{"formula": "ZnHg3Se4", "sg": "I-42m", "xc": "r2SCAN+D4+SOC", "remark": "doubtful: it includes the strain energy of another functional's geometry", "energy of formation [eV/atom]": -0.4}
{"formula": "MgLaAuGe2", "sg": "I-4m2", "xc": "DFT-PBEsol", "volume [Å³/atom]": 21}
{"formula": "ordered Cd0.5Hg0.5S0.5Te0.5", "sg": "Pmm2", "xc": "DFT-HSE06", "volume [Å³/atom]": 30}
{"formula": "MoNa2O2S2", "sg": "C2/c", "xc": "HISS", "remark": "doubtful: it relaxed to a cell whose proportions differ from the given one's by over 8%", "calculated smallest direct gap [eV]": 3.437}
{"formula": "ordered Ba0.75Ca0.25Se", "sg": "Cmmm", "xc": "DFT-r2SCAN", "hole mass (harmonic mean over directions) [m_e]": 0.499}
{"formula": "WFe3Si2", "sg": "P4/mmm", "case": "+1.5% uniaxial strain along [100], other dimensions held", "xc": "DFT-HSE06", "density of states within about 0.2 eV of the Fermi level [states/eV per atom]": 0.263, "energy relative to the unstrained cell [meV/atom]": 3.948, "uniaxial stress, positive in tension [GPa]": 7.913}
{"formula": "HgMnMg2Te4", "sg": "P3m1", "xc": "DFT-HSE06", "remark": "not the ground state", "lowest optical phonon at the zone centre (negative if imaginary) [cm⁻¹]": 23.57}
{"formula": "Pt5W", "sg": "P4/mmm", "xc": "r2SCAN+rVV10", "density of states within about 0.4 eV of the Fermi level [states/eV per atom]": 1.074}
{"formula": "Xe", "sg": "P63/mmc", "case": "P = 4.5 GPa", "xc": "DFT-r2SCAN", "calculated band gap [eV]": 7.3, "lab value": "Xe (solid, Fm-3m) at ambient pressure: band gap = 9.33 eV"}
{"formula": "NaLaSrSSe2", "sg": "Cmcm", "xc": "DFT-HSE06", "volume [Å³/atom]": 28}
{"formula": "LuSr2AsO6", "sg": "C2/m", "xc": "DFT-r2SCAN", "density [g/cm³]": 6.863, "mean distance to the nearest neighbour [Å]": 2.023, "lattice constant a [Å]": 9.732, "lattice constant b [Å]": 5.619, "lattice constant c [Å]": 5.651, "β of the conventional cell [°]": 125.3}
{"formula": "GaHg2LiTe4", "sg": "I-42m", "xc": "MACE-MPA-0 (machine-learned potential)", "bulk modulus [GPa]": 27}
{"formula": "B1 ScN", "xc": "DFT-PBEsol", "density of states within about 0.4 eV of the Fermi level [states/eV per atom]": 0.041}
{"formula": "ordered ZnSe0.6Te0.4", "sg": "Imm2", "xc": "DFT-PBEsol", "lowest optical phonon at the zone centre (negative if imaginary) [cm⁻¹]": 44.85}
{"formula": "AlBP2", "sg": "Pmn21", "xc": "PBE0", "calculated band gap [eV]": 2.0}
{"formula": "ordered TiS1.25Te0.75", "sg": "P3m1", "case": "under uniaxial strain of -1.2% in the [11-20] direction", "xc": "HSE06+D3(BJ)", "density of states within about 0.4 eV of the Fermi level [states/eV per atom]": 0.305, "energy relative to the unstrained cell [meV/atom]": 0.734, "uniaxial stress, positive in tension [GPa]": -1.079}
{"formula": "Al2TaHf", "sg": "Cmmm", "xc": "DFT-HSE06", "remark": "without LO-TO splitting", "top optical phonon [cm-1]": 325}
{"formula": "Ti2BiLiO6", "sg": "P4mm", "xc": "vdW-DF3-opt1", "remark": "doubtful", "mean electron mass [m_e]": 0.95}
{"formula": "Rb2Ag2TiSe4", "sg": "C222", "xc": "r2SCAN+D3(BJ)-ATM", "mean electron mass [m_e]": 0.89}
{"formula": "AuI", "sg": "P-3m1", "xc": "HSE06+D3", "calculated band gap [eV]": 1.3}
{"formula": "PtLi5", "sg": "P4/mmm", "xc": "WC", "energy of formation [eV/atom]": -0.2}
{"formula": "Ni2Ti", "sg": "Cmcm", "case": "under uniaxial strain of +2% in the [010] direction", "xc": "DFT-r2SCAN", "remark": "doubtful: the average over energy may be far from the value at the Fermi level itself, and can even change the other way", "density of states within about 0.2 eV of the Fermi level [states/eV per atom]": 0.853}
{"formula": "ordered YSc0.5Ga0.5N2", "sg": "Pmmm", "xc": "DFT (LDA)", "energy of formation [eV/atom]": -1.8}
{"formula": "NbP", "sg": "Cmcm", "xc": "HSEsol", "volume [Å³/atom]": 15}
{"formula": "Cs2Li4BrCl5", "sg": "I-42m", "xc": "DFT-PBEsol", "shear modulus (Hill average) [GPa]": 10.38, "Young's modulus (Hill average) [GPa]": 26.91, "highest zone-centre vibration of the computed cell [cm⁻¹]": 396.5, "energy of mixing from CsLi2Br3 and CsLi2Cl3 in the P-4m2 structure [meV/atom]": 7.318, "Poisson's ratio (Hill average)": 0.297, "longitudinal speed of sound in a polycrystal [km/s]": 3.451}
{"formula": "Mo7Ti", "sg": "P4/mmm", "xc": "r2SCAN+rVV10", "volume [Å³/atom]": 15}
{"formula": "FePtNi10", "sg": "C2/m", "case": "-0.8% uniaxial strain along [010]", "xc": "DFT-PBEsol", "remark": "without LO-TO splitting", "top optical phonon [cm-1]": 301}
{"formula": "AgZn2AlO4", "sg": "I-42m", "xc": "DFT-r2SCAN", "mean electron mass [m_e]": 0.27}
{"formula": "ordered FeSi0.25Ge0.75", "sg": "Im-3m", "xc": "DFT-r2SCAN", "energy of formation [eV/atom]": 0.2}
{"formula": "Te", "sg": "R-3", "case": "P = 1.5 GPa", "xc": "WC", "volume [Å³/atom]": 32, "lab value": "Te (P3121) at ambient pressure: volume = 33.94 Å³/atom (diffraction)"}
{"formula": "ZnPd3Fe2", "sg": "P4/mmm", "xc": "DFT-HSE06", "density of states within about 0.4 eV of the Fermi level [states/eV per atom]": 0.266, "spin polarisation near the Fermi level [%]": -35.52, "largest spin moment on one atom [μB]": 3.535}
{"formula": "Na3TeH", "sg": "Pm-3m", "xc": "DD-RSH-CAM", "calculated band gap [eV]": 4.3}